How well do first-principles methods describe C3S8 (P-1)?

Volume. Calculations give 20.34 Å³/atom with r2SCAN+rVV10, 22.31 Å³/atom with HSE06+D3, 20.48 Å³/atom with optB88-vdW, 21.7 Å³/atom with optPBE-vdW, 20.07 Å³/atom with MACE-MPA-0+D3(BJ) (machine-learned potential), 20.5 Å³/atom with r2SCAN+D3(BJ), 19.92 Å³/atom with HSE06+D3(BJ), 18.3 Å³/atom with DFT (LDA), 19.77 Å³/atom with PET-OMat-S+D3(BJ) (machine-learned potential), 20.43 Å³/atom with rVV10 and 19.98 Å³/atom with rev-vdW-DF2. In the lab it is 20.98 Å³/atom (diffraction).